When the (001) tetragonal Hf₄TiN₅ surface (I4/m, no. 87) (slab thickness = 6.7 Å) is calculated with GGA-PBEsol, the γ_surf is 1.6 J/m2. We ran HSE06 hybrid DFT on a neutral Te vacancy (V(Te)) (next to 2 Cd and 2 Mg) in orthorhombic MgCd₂HgTe₄ (Amm2, no. 38) (32-atom cell, μi = μi(pure element)) (remark: doubtful: it includes the strain energy of another functional's geometry) and found that its defect formation enthalpy ΔHf is 3.2 eV. We ran r2SCAN meta-GGA on the (112̄0) hexagonal Ti₄GaC₂As surface (P6̄m2, no. 187) (slab thickness = 6.2 Å) and found that its γ_surf is 2.2 J/m2. We ran HSE06 hybrid DFT on the (001) monoclinic GdS₂ surface (P2₁/c, no. 14) (slab thickness = 3.9 Å) and found that its largest single-site spin moment (m_max) is 7.006 Bohr magnetons. We ran PBEsol+DMFT on a Bi substitutional on Mn (Bi(Mn)) in rhombohedral MnZn₂WO₆ (R3, no. 146) (1/4 substitution) (remark: not the ground state) and found that its long-time d-shell moment in the paramagnet (maximum over sites) is 4.803 Bohr magnetons and its maximum instantaneous local moment of a d shell is 4.824 Bohr magnetons. When the (110) monoclinic La₃Pt₂Si₄ surface (C2/m, no. 12) (slab thickness = 7.8 Å) is calculated with OFR2 (remark: doubtful: it includes the strain energy of another functional's geometry), the γ_surf is 1.3 J/m2. We ran HISS on the (110) cubic RhCoZnSn surface (F4̄3m, no. 216) (slab thickness = 8.6 Å) and found that its DOS within ~0.2 eV of EF is 0.311 states/eV per atom, its spin polarization P close to the Fermi level is -9.21 % and its largest single-site spin moment (m_max) is 1.853 Bohr magnetons. We ran HSE06 hybrid DFT on the (110) tetragonal YbPb surface (P4/mmm, no. 123) (slab thickness = 5.0 Å) (remark: doubtful: it includes the strain energy of another functional's geometry) and found that its γ_surf is 0.5 J/m2. When monoclinic Cu₂Ag₂TiTe₄ (C2, no. 5) is calculated with r2SCAN meta-GGA, the median energy of optical excitations is 2.827 eV and the alloy formation enthalpy from the I4̄2m parent compounds Cu₄TiTe₄ and Ag₄TiTe₄ is 1.244 meV/atom. We ran r2SCAN meta-GGA on a Sn substitutional on Al (Sn(Al)) (site 3 of 3) in trigonal GaAlAs₂ (P3m1, no. 156) (1/9 substitution) and found that its substitution energy E_sub is 2.0 eV. We ran TM on a Si substitutional on Al (Si(Al)) in fluorite-type AuAl₂ (1/16 substitution) and found that its substitution energy E_sub is 0.6 eV. We ran r2SCAN+D3(BJ) on a sheet of YAsS4 (P-1) (2 layers) and found that its ionization potential (IP) is 6.8 eV. When a neutral Ge vacancy (V(Ge)) in trigonal BaYCu₂Ge₂ (P3̄m1, no. 164) (24-atom cell, μi = μi(pure element)) is calculated with r2SCAN meta-GGA, the defect formation enthalpy ΔHf is 2.3 eV. When neutral O at an interstitial site (Oᵢ) in tetragonal CrRu₂Zn (P4/mmm, no. 123) (cell size N_atoms = 32) is calculated with GGA-PBEsol, the DOS within ~0.4 eV of EF is 0.813 states/eV per atom. In the lab, ZnSnO3 (R-3) shows a band gap of 3.7 eV (powder, optical absorption). When ilmenite ZnSnO₃ is calculated with PBEsol+D3, the calculated largest eigenvalue gap in the neighborhood of the Fermi level is 1.555 eV and the calculated electronic gap between occupied and empty levels is 1.555 eV. When a sheet of NiI3 (R-3) (1 layer) is calculated with r2SCAN+D3(BJ), the formation energy from the elements is -0.4 eV/atom. When tetragonal Y₃AgGa₁₂ (P4/mmm, no. 123) is calculated with SCAN+rVV10, the DOS within ~0.4 eV of EF is 0.319 states/eV per atom. When the (001) cubic CrAsTe surface (P2₁3, no. 198) (slab thickness = 12.5 Å) is calculated with r2SCAN meta-GGA, the EA is 4.6 eV. When an As substitutional on O (As(O)) in a sheet of GeO (6.25% As substitution) is calculated with r2SCAN meta-GGA, the distance between the outermost atomic planes is 3.044 angstrom, the mean dopant-site bond length (CN = 3) is 2.496 angstrom and the relative change in area per atom is 2.231 %. We ran r2SCAN meta-GGA on the (101) surface of Au5Zn4Ge (P4/mmm) (6.3 Å film) and found that its DOS within ~0.2 eV of EF is 0.369 states/eV per atom. When a (001) thin film of GeO₂ (approximately 10 Å thick, with Te on the outermost O sites) is calculated with HSEsol, the calculated Eg is 2.4 eV. When the (001) monoclinic MnAsSe surface (P2₁/c, no. 14) (slab thickness = 5.3 Å) is calculated with HISS, the net magnetic moment μ is 1.2 μ_B/atom. When the (110) surface of Ga-III (I4/mmm) (6.0 Å film) is calculated with PBEsol+D3 (remark: doubtful), the DOS within ~0.2 eV of EF is 0.444 states/eV per atom. We ran GGA-PBEsol on Se substituting for P (site 5 of 5) in Al6P5Sb (P3m1) (1 in 15) and found that its DOS within ~0.4 eV of EF is 0.119 states/eV per atom.